{"formula": "Ba2VO4", "sg": "I4/mmm, #139", "xc": "PBEsol+U+SOC", "total magnetic moment per atom [Bohr magnetons per atom]": 0.14}
{"formula": "Mg2TiAu3", "sg": "P4/mmm, #123", "case": "(101)-oriented surface, 12.1 Å thick film", "xc": "DFT (LDA)", "total magnetic moment per atom [Bohr magnetons per atom]": 0.16}
{"formula": "Cu3Au-type CrPt3", "case": "(111)-oriented surface, 6.7 Å thick film", "xc": "hybrid DFT (HSE06)", "total magnetic moment per atom [Bohr magnetons per atom]": 0.87}
{"formula": "FeCoSn4", "sg": "I422", "xc": "DFT (LDA)", "total magnetic moment per atom [Bohr magnetons per atom]": 0.18}
{"formula": "Ti2Ag", "sg": "P2/m, #10", "xc": "DFT (r2SCAN)", "remark": "doubtful", "total magnetic moment per atom [Bohr magnetons per atom]": 0.77}
{"formula": "SrCoSeO6", "sg": "P312", "case": "(11-20) surface, 4.9 Å film", "xc": "HISS", "total magnetic moment per atom [Bohr magnetons per atom]": 0.33}
{"formula": "Rb2MnI6", "sg": "Fm-3m, #225", "case": "(111)-oriented surface, 12.8 Å thick film", "xc": "DFT (r2SCAN)", "total magnetic moment per atom [Bohr magnetons per atom]": 0.33}
{"formula": "LiTbSe2", "sg": "R-3m, #166", "case": "(11-20)-oriented surface, 8.1 Å thick film", "xc": "DFT (PBEsol)", "total magnetic moment per atom [Bohr magnetons per atom]": 1.50}
{"formula": "ScHfCoZn", "sg": "P4mm, #99", "case": "(110)-oriented surface, 6.7 Å thick film", "xc": "hybrid DFT (HSE06)", "total magnetic moment per atom [Bohr magnetons per atom]": 0.00}
{"formula": "LiFeAl2O6", "sg": "C2/m", "case": "(010) surface, 4.2 Å film", "xc": "DFT (PBEsol)", "remark": "not the ground state", "total magnetic moment per atom [Bohr magnetons per atom]": 0.30}
{"formula": "VCo3Ga2", "sg": "P4/mmm, #123", "case": "(110)-oriented surface, 3.8 Å thick film", "xc": "DFT (PBEsol)", "remark": "doubtful", "total magnetic moment per atom [Bohr magnetons per atom]": 0.21}
{"formula": "ScFeAl2", "sg": "P4/mmm", "xc": "DFT (PBEsol)", "remark": "doubtful: it relaxed to a cell whose proportions differ from the given one's by over 8%", "total magnetic moment per atom [Bohr magnetons per atom]": 0.08}
{"formula": "LiUO3", "sg": "R3c", "case": "(11-20) surface, 8.1 Å film", "xc": "DFT (r2SCAN)", "total magnetic moment per atom [Bohr magnetons per atom]": 0.20}
{"formula": "MoPd5", "case": "slab model of the (10-10) surface, film thickness ca. 8 Å, Miller–Bravais indices {11-20} in the hexagonal parent, Ni substitution at the outermost Pd positions", "xc": "DFT (r2SCAN)", "total magnetic moment per atom [Bohr magnetons per atom]": 0.20}
{"formula": "Y3MnAl3Si2", "sg": "P-62m", "xc": "PBEsol+SOC", "remark": "not the ground state", "total magnetic moment per atom [Bohr magnetons per atom]": 0.20}
{"formula": "CaIrO3", "sg": "R-3", "xc": "optB88-vdW", "total magnetic moment per atom [Bohr magnetons per atom]": 0.14, "lab value": "CaIrO3 (Cmcm): saturation moment per atom = 0.008 μB (polycrystal, 5 K, SQUID magnetometry)"}